{"compound": "MoSn₂S₃Se₃", "space_group": "Cm", "method": "r²SCAN+rVV10", "density [g/cm³]": 5.185, "mean distance to the nearest neighbour [Å]": 2.519, "lattice constant a [Å]": 19.80, "lattice constant b [Å]": 3.613, "lattice constant c [Å]": 5.971, "β of the conventional cell [°]": 92.13}
{"compound": "Ga2SeS", "system": "sheet", "method": "CHGNet 0.3.0 (machine-learned potential)", "remark": "without LO-TO splitting", "highest zone-center phonon frequency [cm-1]": 243}
{"compound": "Y2Re4SiGeC2", "space_group": "Amm2", "system": "+1.6% biaxial strain in the (001) plane, other dimensions held", "method": "GGA-PBEsol", "mean distance to the nearest neighbour [Å]": 2.221, "shortest distance from Ge to its first shell of neighbours [Å]": 2.549, "longest distance from Ge to its first shell of neighbours [Å]": 2.553}
{"compound": "LiZn", "space_group": "Pm-3m", "method": "revPBE", "density of states within about 0.2 eV of the Fermi level [states/eV per atom]": 0.306, "mean Fermi velocity [10⁵ m/s]": 10.88}
{"compound": "monoclinic potassium chlorostannate", "method": "r2SCAN meta-GGA", "lattice constant a [Å]": 7.063, "lattice constant b [Å]": 7.217, "lattice constant c [Å]": 12.19, "density [g/cm³]": 2.670, "mean distance to the nearest neighbour [Å]": 2.614, "β of the conventional cell [°]": 124.9, "observed": "a = 6.983, b = 7.012 Å (40 K, neutron powder diffraction, on the paper's own axes); K2SnCl6 (cubic, Fm-3m): density = 2.71 g/cm³"}
{"compound": "cubic lead hafnium oxide", "method": "DFT-LDA", "formation energy [eV/atom]": -2.9}
{"compound": "Ti4Al2CN", "space_group": "P-3m1", "method": "GGA-PBEsol", "formation energy [eV/atom]": -1.0}
{"compound": "ZrTiCu₂", "space_group": "Amm2", "system": "+0.8% biaxial strain parallel to (100)", "method": "GGA-PBEsol", "volume [Å³/atom]": 16}
{"compound": "HfZr₃Cr₂N₆", "space_group": "P-3m1", "system": "in the HfZr₃Mo₂N₆ lattice", "method": "GGA-PBE", "remark": "doubtful", "density of states within about 0.4 eV of the Fermi level [states/eV per atom]": 0.785}
{"compound": "wurtzite zinc monoselenide", "space_group": "P6₃mc", "method": "GGA-PBE", "lowest optical phonon at the zone centre (negative if imaginary) [cm⁻¹]": 52.65}
{"compound": "TiSiN₂O", "space_group": "Cc", "method": "GGA-PBEsol", "elastic Debye temperature [K]": 546.7}
{"compound": "Ta3Nb2C5", "space_group": "I4/mmm", "method": "WC", "remark": "doubtful: it includes the strain energy of another functional's geometry", "formation energy [eV/atom]": -0.7}
{"compound": "cubic lanthanum aluminium oxide", "space_group": "Pm-3m", "method": "SevenNet-l3i5 (machine-learned potential)", "remark": "without LO-TO splitting", "highest zone-center phonon frequency [cm-1]": 630}
{"compound": "KScRu2O6", "space_group": "I-42m", "method": "GGA-PBEsol", "lattice constant a [Å]": 5.473, "lattice constant c [Å]": 7.463, "density [g/cm³]": 5.678, "mean distance to the nearest neighbour [Å]": 2.026}
{"compound": "CuCo2", "space_group": "P-3m1", "method": "EAM (force field)", "volume [Å³/atom]": 11}
{"compound": "GaAl₂P₂As", "space_group": "Cm", "system": "+3% biaxial strain parallel to (001)", "method": "HSE06@PBE", "calculated smallest direct gap [eV]": 1.795}